compound	space group	case	theory	bulk modulus B [GPa]	experimental value
CeZrCSe	P63mc	-	DFT-PBE	118	-
NbNiPt	Imm2	-	DFT (r2SCAN)	241	-
Cs2PbHgTe4	I-42m	-	r2SCAN+rVV10	18	-
RbCuCl2	Pa-3	-	DFT (r2SCAN)	10	-
Ba5P2Pb	C2/c	no spin	r2SCAN+rVV10	29	-
BeLi2Sb2Zn	I-42d	-	DFT (r2SCAN)	54	-
CoNiSe2	P-3m1	no spin	DFT (r2SCAN)	131	-
O6Pb2VZr	I4mm	-	r2SCAN+U	75	-
Rb2S5Tl8	I422	-	r2SCAN+rVV10	22	-
ScCuGe	P-6m2	-	DFT (r2SCAN)	109	-
YAu5	F-43m	-	DFT (r2SCAN)	134	-
hexagonal chromium disilicide	-	-	DFT-PBE	196	bulk modulus 172 GPa (single crystal)
MgSiN2	R-3m	-	DFT (r2SCAN)	245	MgSiN2 (Pna21): bulk modulus 184 GPa (powder)
B4CuNi5	C2/m	-	DFT-PBE	221	-
CuHgTe2Tl	Pnma	-	r2SCAN+rVV10	38	-
N4OP2Si	Pbam	-	DFT (r2SCAN)	218	-
B4CaIr4Mg	F222	-	DFT (r2SCAN)	190	-
In3Zr	I4/mmm	-	DFT (r2SCAN)	84	-
Gd2NTlYb	P4/mmm	-	DFT (r2SCAN)	83	-
Cs2F5Mn	P4/mmm	-	DFT (r2SCAN)	23	-
Be7Ni3Sc2	P6/mmm	-	DFT (r2SCAN)	129	-
Lu7P3S6	P-31m	no spin	DFT (r2SCAN)	66	-
ordered W0.75Mo0.25Si2	P4/mmm	-	DFT (r2SCAN)	231	-
LuNi2Al3	P6/mmm	-	DFT-PBE	117	-